DFT results

Compound; Space group; Case; Theory; Result; lab value
h-boron nitride; No. 194; shear strain of +4.5% between the [11-20] and [1-100] directions; HSE06; calculated energy gap 5.33 eV; unstrained BN (hexagonal (α-BN), P63/mmc): band gap 6.0 eV (approximate)
VC2; P6/mmm; on the lattice of VB2; GW (G0W0@PBEsol); density of states within about 0.2 eV of the Fermi energy 0.658 states/eV per atom; -
InAg4La; No. 65; -; PBEsol; volume per atom 21.2 Å3/atom; -
L21 SnCo2Mn; -; uniaxial [110] strain of -1.5%; OFR2; magnetization M 1.26 μ_B/atom; unstrained SnCo2Mn (Fm-3m): saturation moment per atom 1.27 μB (saturation magnetisation)